Computed values

formula	space group	system	method	remark	result	experiment
C2H6 adsorbed on Ni-terminated δ-Ni2Si(100) (axes b < a < c)	-	-	detailed balance with unit sticking on optB88-vdW//rev-vdW-DF2	the same calculation in rev-vdW-DF2 missed its lab check on binding energies	common logarithm of the desorption rate coefficient k_des in s⁻¹ at 200 °C 10.8; common logarithm of the desorption rate coefficient k_des in s⁻¹ at 300 °C 11.4; common logarithm of the desorption rate coefficient k_des in s⁻¹ at 400 °C 11.8	-
amorphous InGaZnO_x (In/Ga/Zn molar ratio 1/2/1)	-	In atom (with a share of the trapped electrons; neighbours O at 2.11, 2.19, 2.34 and 2.43 Å; H at 2.22 Å; nearest metal Ga at 2.60 Å; 2.13 Å from the defect) at an O vacancy holding one H (charge -1; as H on metal; the missing O was bonded to 1 In, 1 Ga and 1 Zn; nearest metals Ga at 1.7 Å, In at 2.1 Å, Zn at 2.5 Å, Ga at 2.9 Å and Ga at 3.1 Å)	r²SCAN ΔSCF	not checked against measurements; a learned potential made the glass; it may ionize in a larger cell; metals trap two of the electrons, and in HSE06 such forms are almost never as stable as charge +1; without the cell's charged background, about 0.2 eV higher per unit of positive charge	In 3d core-level shift (CLS) from the mean In binding energy in the pristine film -0.60 eV	-
bare W(110)	-	reaction Zr(NMe2)4 → Zr(NMe2)3* + NMe2* (Zr(NMe2)4 = tetrakis(dimethylamido)zirconium) at a full inhibitor layer of butanethiol (bound by BuSH → C4H9* + S* + ½ H2; 2.7 per nm²), 1.48 nm² cell, gas at 10 Pa	transition-state theory on optB88-vdW//r²SCAN+rVV10	not checked against measurements; from a constrained structure, not a true saddle; the inhibitors move aside, over an unknown barrier; the top may be a constrained point on the way into the layer; with estimated vibrations	log10 of the rate constant from the adsorbed state in s⁻¹ at 250 °C 0.4	-
Ir(111)-(2×2) with 0.25 ML of O in fcc sites	-	Si atom (bonded to 4 C) of intact adsorbed SiMe4, surface concentration Γ = 0.98 nm⁻²	PBEsol ΔSCF on r²SCAN+rVV10 geometries	its lab check passed, but had no case like this	Si 2p3/2 BE (vs. E_F, one-point calibration to experiment) 99.63 eV	-
thermal IrSi ALD on IrSi(011) (Si termination, b < a < c) with Ir(CH2CHCH2)3 precursor followed by SiH2I2 co-reactant	-	doses: 10 Pa for 2 s then 100 Pa for 10 s, with 5 s purges	a mean-field microkinetic model on optB88-vdW//rev-vdW-DF2 (worse than guessing on published processes)	this model missed its lab check; growth from the precursor alone may be false; the model has no sink for the precursor's carbon, so any that stays limits growth; some by-products' volatility is assumed; unlimited, CVD-like growth from an endless supply of gas, off the film's composition, with solid C favoured	net number of Ir atoms deposited per unit area per cycle at 300 °C 7.9 atoms/nm²; net number of Si atoms deposited per unit area per cycle at 300 °C 13 atoms/nm²; net number of Ir atoms deposited per unit area per cycle at 400 °C 120 atoms/nm²; net number of Si atoms deposited per unit area per cycle at 400 °C 200 atoms/nm²	-
gas-phase reaction Sc(iBu)Cl2 → ScCl2 + iBu	-	-	a collision-limit estimate on CCSD(T)//PBE0-D3(BJ)	not checked against measurements	maximum possible log10 k∞ at 200 °C, k∞ in s⁻¹ -14.0; maximum possible log10 k∞ at 300 °C, k∞ in s⁻¹ -8.1; maximum possible log10 k∞ at 400 °C, k∞ in s⁻¹ -3.9	-
clean α-Al2O3(0001)	-	surface O atom (bonded to 3 Al, and to In of the adsorbate; 0.2 Å below the adsorbate-free surface's top heavy atom; one of 3 alike) beside reacted InMe3 (split into CH3In (on O) and 2 × CH3 (on Al)), surface concentration Γ = 0.73 nm⁻²	r²SCAN ΔSCF on r²SCAN+rVV10 geometries	its lab check passed, but had no case like this; other products may be lower	binding energy E_b of the oxygen 1s level with respect to the vacuum level of the surface without adsorbates (calibrated to one measured line) 535.84 eV; E_B(O 1s) − E_B(substrate O 1s) 0.50 eV; initial-state part of BE(O 1s) − BE(substrate O 1s) 0.42 eV; final-state contribution to the O 1s core-level shift relative to the substrate peak 0.08 eV	-
rutile ZnF2	P42/mnm, tetragonal	-	rev-vdW-DF2	-	V/N 11.9 Å³/atom	volume = 11.56 Å³/atom (293 K, diffraction)
gaseous GaMe(OSiMe3)	-	name: methyl(trimethylsiloxo)gallium	binary-encounter-Bethe (BEB) theory on Hartree-Fock orbitals with an ωB97M-V threshold	not checked against measurements	total electron-impact ionization cross section at 50 eV 17.9 Å²; total electron-impact ionization cross section at 70 eV 19.0 Å²; total electron-impact ionization cross section at 100 eV 18.5 Å²; total electron-impact ionization cross section at 200 eV 14.8 Å²; total electron-impact ionization cross section at 500 eV 8.86 Å²; total electron-impact ionization cross section at 1000 eV 5.45 Å²	-
a-HfO2 (6.7 OH/nm²)	-	reaction O-H* + HfCp(NMe2)3 → O-Hf(C5H5)(NMe2)2* + HNMe2 (HfCp(NMe2)3 = (cyclopentadienyl)tris(dimethylamido)hafnium) at a full inhibitor layer of trichloro(propyl)silane (bound by Si(nPr)Cl3 + H* → SiC3H7Cl2* + HCl; 2.5 per nm²), less one molecule per cell,, in-plane cell area 1.19 nm², pressure of the gas 10 Pa	transition-state theory on HSE06-D3(BJ)//r²SCAN+rVV10	not checked against measurements; a surface atom is drawn up, over an unknown barrier; from a constrained structure, not a true saddle; one patch of a glass that a learned potential made; the top may be a constrained point on the way into the layer; with estimated vibrations	Arrhenius activation energy E_a with the adsorbed state as initial state, T = 250 °C 1.55 eV; log10 of the rate constant from the adsorbed state in s⁻¹ at 250 °C -6.8; log10 of the backward rate constant (s⁻¹) at 250 °C 5.4; log10 γ (γ = reaction probability per collision) at 250 °C -15.0	-
solution-phase reaction SiF(NH2)2(NHSiH3) + H3PO4 → SiH3(NH2) + SiF(NH2)2(OP(O)(OH)2) with water as the solvent	-	in pure water, 1 M undissociated molecules, continuum solvation only	LC-ωPBE-D3(BJ)/SMD//B3LYP-D4	checked against only a few measurements	change in Gibbs energy on reaction at 25 °C -41.7 kJ/mol	-
the gas-phase reaction FeCp2 + HF → FeCpF + CpH	-	-	transition-state theory on CCSD(T)//PBE0-D3(BJ)	not checked against measurements; a large T1 diagnostic; the products need a change of spin; the barrier from the reactants' complex may be much higher	log10 of the pseudo-first-order rate coefficient (s⁻¹) at 200 °C under 100 Pa of the co-reactant -20.4; log10 of the pseudo-first-order rate coefficient (s⁻¹) at 300 °C under 100 Pa of the co-reactant -16.0; log10 of the pseudo-first-order rate coefficient (s⁻¹) at 400 °C under 100 Pa of the co-reactant -12.8	-
the reaction Al(N(CH3)2)Br* → AlBr* + N(CH3)2* on Al-terminated Al3Ta(110)	-	-	harmonic transition-state theory on optB88-vdW//rev-vdW-DF2	the same calculation in rev-vdW-DF2 missed its lab check on barriers; the surface itself rearranges	lg(k_rev/s⁻¹) at 300 °C, site-normalised, unit coverages 8.9	-
gaseous Al(N(CH3)2)Br2	-	10 Pa diluted in 100 Pa N2	unimolecular rate theory on CCSD(T)//PBE0-D3(BJ)	the same calculation in ωB97M-V missed its lab check on main-group rates	log10(k_tot/s⁻¹) for one-step unimolecular decomposition at 100 °C -10.3; log10(k_tot/s⁻¹) for one-step unimolecular decomposition at 200 °C -5.2; log10(k_tot/s⁻¹) for one-step unimolecular decomposition at 300 °C -2.0; log10(k_tot/s⁻¹) for one-step unimolecular decomposition at 400 °C 0.3; T_dec (total one-step unimolecular decomposition rate = 0.01 s⁻¹) 300 °C	-
monoclinic (P21/c) HfO2 with Y on 6.25% of the cation sites and Ta on 6.25% of the cation sites	-	stress-free, one quasi-random Hf28Y2Ta2O64 cell	r²SCAN+rVV10	-	average dynamical charge of Y, Born (transverse) 3.95 e; average dynamical charge of Hf, Born (transverse) 5.15 e; average dynamical charge of Ta, Born (transverse) 6.20 e; average dynamical charge of O, Born (transverse) -2.57 e	-
wurtzite GaN	P63mc, hexagonal	complex formed by a Ge dopant on a Ga site and an O dopant on a N site, charge state 0	DFT (r2SCAN)	such values missed their lab check	initial-state chemical shift of the N 1s binding energy with respect to the defect-free host, averaged over 2 atoms located 2.8 Å from the center of the defect 0.07 eV; initial-state chemical shift of the nitrogen 1s binding energy for one atom 2.9 Å from the centre of the defect, referenced to the perfect lattice -0.03 eV; initial-state chemical shift of the nitrogen 1s binding energy for one atom 3.0 Å from the centre of the defect, referenced to the perfect lattice 0.21 eV; initial-state chemical shift of the N 1s binding energy with respect to the defect-free host, averaged over 4 atoms located 3.2 Å from the center of the defect 0.15 eV; initial-state chemical shift of the N 1s binding energy with respect to the defect-free host, averaged over 2 atoms located 3.5 Å from the center of the defect -0.08 eV; initial-state chemical shift of the N 1s binding energy with respect to the defect-free host, averaged over 2 atoms located 3.7 Å from the center of the defect -0.23 eV	-